According to PBE+D3, Al2CS (R3m) (-3.6% biaxial strain in the (0001) plane, other dimensions held) has an electron effective mass of 0.32 m₀.

At the DFT-PBE level, MgZnO2 (Cm) (+1.5% uniaxial strain along [100], other dimensions held) shows an average nearest-neighbor distance of 1.998 Å, a minimum distance from O to its nearest neighbors of 1.990 Å and a longest O bond length in the first coordination shell of 2.035 Å.

According to DFT-PBEsol, rhombohedral Al2GaLuO6 (R3) (remark: without LO-TO splitting) has a maximum zone-center phonon frequency (no LO-TO splitting) of 694 1/cm.

At the DFT-PBEsol level, orthorhombic ordered Hf0.5Ti0.5VO4 (Cmm2) (-2% equibiaxial strain in (010)) shows a calculated energy band gap of 0.00 eV.

At the DFT-PBEsol level, hexagonal gallium phosphide ([11-20] axis strained uniaxially by +0.8%) shows a calculated energy band gap of 1.21 eV. Experimentally, GaP (P63mc) has a band gap of 2.19 eV (nanostructure, film, 10 K, photoluminescence excitation).

At the DFT-r2SCAN level, orthorhombic ordered In0.4Ga0.4Al0.2Sb (F222) shows a density of 5.311 g/cm3 and an average nearest-neighbor distance of 2.708 Å.

At the DFT-PBEsol level, tetragonal Co2PtSi3 (P4/mmm) shows a ρ_0λ averaged over transport directions of 9.165 10⁻¹⁶ Ω m², an in-plane ρ_0 × λ (⊥ c) of 8.462 10⁻¹⁶ Ω m² and a ρλ along the c-axis of 10.99 10⁻¹⁶ Ω m².

At the HSE06@PBE level, w-boron arsenide (+1.2% equibiaxial strain in (0001)) shows a calculated energy band gap of 1.72 eV. As measured, unstrained BAs (zincblende, F-43m) has a band gap of 1.82 eV.

According to DFT-PBE, orthorhombic AlInZnO4 (Imma) (+1.12% [100]/[001] shear strain) (remark: doubtful) has an orientationally averaged effective hole mass (harmonic average) of 1.576 m₀.

At the DFT-PBE level, PtBi2 (P31m) shows a V/N of 27.5 A^3/atom. In the lab, PtBi2 (Pa-3) shows a volume of 25.08 Å³/atom (diffraction).

At the DFT-PBE level, a sheet of MoReS4 shows a work function φ of 4.46 eV.

At the PET-MAD-S 1.6 (machine-learned potential) level, cubic Ga3Ir4Si (Im-3m) shows a K_0 of 204 GPa.

According to Tersoff (force field), monoclinic ordered Ge0.25Si0.75 (P2/m) (+2.4% equibiaxial strain in (001)) (remark: without LO-TO splitting) has a maximum zone-center phonon frequency (no LO-TO splitting) of 510 1/cm. In the lab, Ge0.25Si0.75 (diamond-type random alloy, Fd-3m) shows a highest zone-centre phonon of 502 cm⁻¹ (film, 300 K, Raman scattering).

According to DFT-PBEsol, orthorhombic ordered In0.625Ga0.375 (Pmmm) has an average DOS within approximately ±0.2 eV of the Fermi level of 0.426 states/eV per atom.

At the PET-OMat-S (machine-learned potential) level, Cu2AuSn (Fm-3m) shows a heat of formation of 0.00 eV/atom.

According to DFT-PBEsol, monoclinic Ti5TlS8 (C2/m) (-1.2% equibiaxial strain in (001)) has an average DOS within approximately ±0.4 eV of the Fermi level of 0.551 states/eV per atom, a strain energy per atom of 2.521 meV/atom and a mean in-plane stress σ_∥ (positive = tensile) of -1.823 GPa.

At the DFT-PBEsol level, tetragonal ordered Ba0.5Sr0.5TiO3 (P4/mmm) (remark: doubtful: the cells may differ in a second way, such as a distortion that only some of them made, so their differences needn't come from the stated change) shows a relative energy vs. Amm2 ordering of 4.264 meV/atom.

At the PBE+U level, monoclinic SnCo3P4O16 (Pm) shows a V/N of 12.0 A^3/atom.

According to DFT-PBEsol, tetragonal Pd2CeSi2 (I4/mmm) (remark: doubtful) has an average DOS within approximately ±0.2 eV of the Fermi level of 1.207 states/eV per atom and a spin polarization near the Fermi level of 20.18 %.

At the PET-OMAD-S (machine-learned potential) level, monoclinic YGaN2 (Cm) shows a lowest q = 0 optical phonon frequency ν_opt (minus sign if imaginary) of 79.42 1/cm.

According to DFT-PBE, tetragonal AlGa2Fe9 (I4/mmm) has an average DOS within approximately ±0.4 eV of the Fermi level of 0.913 states/eV per atom, a spin polarization near the Fermi level of -39.20 % and a maximum local spin moment of 2.418 Bohr magnetons.

At the DFT-PBE level, CdZnSe2 (P3m1) shows an electron effective mass of 0.07 m₀.

At the DFT (LDA) level, TiS2 (P-3m1) shows a V/N of 17.2 A^3/atom. As measured, it has a volume of 18.96 Å³/atom (diffraction).

According to DFT-PBEsol, NiAs-type manganese telluride has an electronic DOS g(E_F) of 0.320 states/eV per atom, a mean Fermi speed of 3.221 10⁵ m/s and a maximum local spin moment of 3.776 Bohr magnetons. As measured, it has an ordered moment of 5 μB (NiAs type, for Mn).